Formula  Symmetry  Theory  Remark  Highest phonon wavenumber at q = 0 (without LO–TO splitting) [cm⁻¹]  experimental value
C2 O5 Ti1  Imm2, #44  r2SCAN+D4  without LO-TO splitting  1664  -
Cs1 F3  R-3m, #166  r2SCAN+rVV10  without LO-TO splitting  460  -
Ba1 Ge1 N2  Cmce, #64  r2SCAN  without LO-TO splitting  882  -
Cs3ScGe3Cl12  R3m  r2SCAN+rVV10  without LO-TO splitting  322  -
Al2 Be1 S4  I-4, #82  HSE06  without LO-TO splitting  552  -
scheelite-type PbWO4  I41/a  r2SCAN  without LO-TO splitting  918  highest zone-centre phonon = 905 cm⁻¹ (scheelite, Ag W-O stretch, Raman)
O5 V2  C2, #5  r2SCAN  without LO-TO splitting  1046  O5 V2 (layered O5 V2 (PDF 41-1426), Pmmn): highest zone-centre phonon = 996 cm⁻¹ (powder, operando Raman spectroscopy)
Cl1 Na3 S1  P63mc, #186  r2SCAN+rVV10  without LO-TO splitting  256  -
Mo3 O10 Rb2  C2/c, #15  r2SCAN  without LO-TO splitting  985  -
Ca1 N2 Zr1  I41/amd, #141  r2SCAN  without LO-TO splitting  543  -
Bi2 O1 S2  P4/nmm, #129  r2SCAN+D4  without LO-TO splitting  483  -
Au2 Cu1 K1 S2  P21/m, #11  r2SCAN  without LO-TO splitting  405  -
Na2S  R3m  r2SCAN+rVV10  without LO-TO splitting  267  -
F1 N6 Na3  P-3m1, #164  HSE06  without LO-TO splitting  2348  -
B2 K3 O12 Ta3  P-62m, #189  r2SCAN  without LO-TO splitting  1338  -
Cl4 Li2 Mg1  Pna21, #33  r2SCAN  without LO-TO splitting  416  -
Br6 Ra2 Sr1  Immm, #71  r2SCAN+rVV10  without LO-TO splitting  123  -
Cu2AuNbSe4  P-42m  r2SCAN  without LO-TO splitting  302  -
Ag9Au7S8  R-3m  r2SCAN  without LO-TO splitting  376  -
famatinite-type InGa3P4  I-42m  r2SCAN  without LO-TO splitting  388  -
S3 Sc1 Tb1  Pnma, #62  r2SCAN  without LO-TO splitting  360  -
elpasolite Cs2LiYCl6  Fm-3m, #225  r2SCAN+rVV10  without LO-TO splitting  290  -
Y2PtSe2  R-3m  r2SCAN+rVV10  without LO-TO splitting  214  -
Bi1 Cs2 O6 Re1  R3m, #160  r2SCAN  without LO-TO splitting  880  -